- Th$_2$SbN$_2$ in I4/mmm, no. 139, (001)-plane biaxial strain: -3%: r2SCAN meta-GGA a 3.930 Å, unit-cell parameter c 14.23 Å, density 9.275 g cm⁻³, mean nearest-neighbour (NN) spacing 2.573 Å, shortest Sb nearest-neighbour distance 3.639 Å, distance from Sb to its farthest first-shell neighbor 4.064 Å [observed: unstrained Th2SbN2 ((Na0.25Bi0.75)2O2Cl type, I4/mmm): density = 9.17 g/cm³ (X-ray density); unstrained Th2SbN2 (I4/mmm): a = 4.049, c = 13.57 Å (X-ray diffraction)]
- In2Ga2Se3Te, sheet, +0.75% biaxial strain in its plane: r2SCAN meta-GGA (remark: doubtful) CBM depth below vacuum 4.03 eV